Simulation summary

Task: estimate the MACE-MPA-0 (machine-learned potential) result for cubic perovskite SrNbO$_3$ (space group Pm-3m, No. 221).
Answer: volume 13.6 Å³/atom
Experimentally, SrNbO3 (Pnma) has a volume of 13.07 Å³/atom (diffraction).

Task: estimate the rigid-ion Morse (force field) result for TiSiO$_4$ (titanium orthosilicate) (space group Pnc2, No. 30) (remark: doubtful: it relaxed to a cell whose proportions differ from the given one's by over 8%).
Answer: lowest optical phonon at the zone centre (negative if imaginary) 166.5 cm⁻¹

Task: estimate the r2SCAN result for NbO$_2$ (niobium(IV) oxide) (space group P4$_2$/mnm, No. 136) (using the VO$_2$ cell parameters).
Answer: density of states within about 0.2 eV of the Fermi level 0.483 states/eV per atom

Q: What does r2SCAN give for tetragonal Ruddlesden-Popper Sr3Hf2O7 (space group I4/mmm) (-1.6% biaxial strain in the (001) plane)?
A: The lattice constant a is 4.042 Å, the lattice constant c is 21.09 Å, the density is 7.053 g/cm³, the mean distance to the nearest neighbour is 2.174 Å, the shortest distance from Hf to its first shell of neighbours is 2.021 Å and the longest distance from Hf to its first shell of neighbours is 2.096 Å.

Q: What does PBEsol give for α-LiAlO2 (space group R-3m) (+1% uniaxial strain along [0001], other dimensions held)?
A: The theoretical band gap is 6.32 eV.

Task: estimate the PBEsol result for an atomically thin sheet of WS$_2$ (tungsten disulphide) (-1% in-plane biaxial strain).
Answer: electron affinity 3.70 eV

Task: estimate the r2SCAN result for ordered W$_{0.5}$Mo$_{0.5}$C (space group Pmm2, No. 25) (-1.6% [010] uniaxial strain).
Answer: density of states within about 0.2 eV of the Fermi level 0.165 states/eV per atom, mean Fermi velocity 5.357 10⁵ m/s, energy relative to the unstrained cell 5.041 meV/atom and uniaxial stress, positive in tension -9.775 GPa

Task: estimate the PBEsol result for BiCoS3 (space group P4mm) (+2% uniaxial strain along [001]) (remark: doubtful).
Answer: lattice constant c 5.996 Å

Task: estimate the r2SCAN result for ordered Cd$_{0.75}$Hg$_{0.25}$S (space group P3m1, No. 156) (uniaxial ε_[11-20] = +2%, ε$_⊥$ = 0).
Answer: theoretical smallest direct gap 0.873 eV

Task: estimate the LDA result for MnPtAgGe (space group F-43m) (on the lattice of MnCoAgGe).
Answer: density of states within about 0.2 eV of the Fermi level 0.437 states/eV per atom, mean Fermi velocity 4.911 10⁵ m/s, spin polarisation near the Fermi level 5.45 % and largest spin moment on one atom 3.355 μB

Task: estimate the r2SCANh result for TaVO$_5$ (space group Pmc2$_1$, No. 26).
Answer: theoretical band gap 2.70 eV

Task: estimate the PBEsol result for Cd$_3$S$_2$Se (space group P-3m1, No. 164).
Answer: volume 20.5 Å³/atom

Q: What does rigid-ion Morse (force field) give for GeSi3O8 (space group C2/m)?
A: The volume is 8.6 Å³/atom.

Task: estimate the r2SCAN result for Ga$_2$LuAlO$_6$ (space group R3, No. 146) (+1% [0001] uniaxial strain).
Answer: theoretical smallest direct gap 4.143 eV

Q: What does PET-OMAD-S (machine-learned potential) give for W$_3$Al (space group Immm, No. 71) (uniaxial ε_[001] = +3.6%, ε$_⊥$ = 0)?
A: The energy relative to the unstrained cell is 20.90 meV/atom and the uniaxial stress, positive in tension is 11.68 GPa.

Task: estimate the PBE result for CoAl (space group P63/mmc).
Answer: volume 12.3 Å³/atom

Q: What does PBE+D3(BJ) give for SnSSe (space group P3m1) (P3m1 order with 20% unlike pairs)?
A: The lattice constant a is 3.749 Å, the lattice constant c is 29.47 Å, the density is 5.316 g/cm³ and the mean distance to the nearest neighbour is 2.650 Å.

Q: What does PET-OMat-S (machine-learned potential) give for Co$_4$VZrSi$_4$ (space group C2/m, No. 12)?
A: The bulk modulus is 179 GPa.

Task: estimate the rev-vdW-DF2 result for Na$_4$Au$_3$ (space group Cmmm, No. 65).
Answer: density of states within about 0.2 eV of the Fermi level 0.258 states/eV per atom

Task: estimate the PBEsol result for Mg$_2$ZnO$_3$ (space group P-3m1, No. 164) (+1.6% [0001] uniaxial strain).
Answer: hole mass (harmonic mean over directions) 1.056 m_e, energy relative to the unstrained cell 2.210 meV/atom and uniaxial stress, positive in tension 4.679 GPa

Q: What does vdW-DF-C09 give for MgCdZnO$_3$ (space group P2$_1$, No. 4) (biaxially strained by +3% in the (001) plane, cell otherwise fixed)?
A: The electron effective mass is 0.19 m_e.

Task: estimate the r2SCAN result for Hg$_3$BN$_3$ (space group P4/mmm, No. 123).
Answer: lowest optical phonon at the zone centre (negative if imaginary) 29.48 cm⁻¹

Task: estimate the LDA (VWN) result for RbAg$_4$In$_6$ (space group P-6m2, No. 187).
Answer: density of states within about 0.4 eV of the Fermi level 0.334 states/eV per atom

Q: What does PBE give for KCuCl3 (space group Pm-3m)?
A: The density is 3.026 g/cm³, the mean distance to the nearest neighbour is 2.631 Å, the lattice constant a is 4.859 Å and the mean distance from the Cu site to its 6 nearest neighbours is 2.429 Å.
When KCuCl3 (monoclinic, P21/c) is measured, the density is 2.86 g/cm³.